Computed values

PET-OMat-S (machine-learned potential) gives monoclinic HgZn₃S₄ (space group Cm, #8) a volume of 22 A^3/atom.

PET-MAD-S 1.6+D3(BJ) (machine-learned potential) gives trigonal Mg₃Cd₃TeS₅ (space group P31m, #157) a Hill shear modulus of 17.25 GPa, a Young's modulus (Voigt–Reuss–Hill average) of 46.97 GPa, a max. Γ phonon freq. (computed cell) of 334.2 1/cm and a mixing enthalpy with respect to P3m1 MgCdS₂ and P3m1 MgCdTe₂ of 11.67 meV/atom.

HSE predicts that monoclinic Ga₅P₄As (space group Cm, #8) has a theoretical energy gap of 2.0 eV. Experiment gives Ga5P4As (alloy, F-43m) a band gap of 2.2 eV (300 K).

PET-OMat-S (machine-learned potential) gives the (11-20) surface of CdHgZn3S5 (space group R3m) (5.9 Å film) a specific surface energy of 0.3 J/m^2.

GGA-PBEsol gives a substitutional C impurity at the N site (next to 1 Al and 3 Ga) in orthorhombic GaAlN₂ (space group Pmn2₁, #31) (1 out of 16) (remark: doubtful: the moment doesn't fit the electron count, so bands are partly filled on this k-mesh) a total spin moment ms of the cell of 0.795 Bohr magnetons and a largest atomic spin magnetic moment of 0.181 Bohr magnetons.

GGA-PBE gives a substitutional La impurity at the Ba site in orthorhombic KBa₄Sb₃O (space group Fmmm, #69) (1 out of 16) a total spin moment ms of the cell of 1 Bohr magnetons and a largest atomic spin magnetic moment of 0.061 Bohr magnetons.

PET-OMat-S (machine-learned potential) gives hexagonal gallium phosphide a volume of 21 A^3/atom. Experimentally, GaP (F-43m) has a volume of 20.24 Å³/atom (diffraction).

GGA-PBEsol predicts that a neutral Ge vacancy in tetragonal Sn₂GeSi (space group P-4m2, #115) ((001) biaxial strain ε = +0.5%, 32-atom cell, relative to the pure elements) has an energy of formation of 1.8 eV.